DFT results

| Compound | Symmetry | Case | Functional | Mean atomic volume [Å³ per atom] | measured |
|---|---|---|---|---|---|
| Mg$_3$Bi | No. 139 | spin-unpolarized | r2SCAN+rVV10 | 24 | - |
| rhombohedral Bi | No. 166 | - | r2SCAN+rVV10 | 36 | volume 35.38 Å³/atom (diffraction) |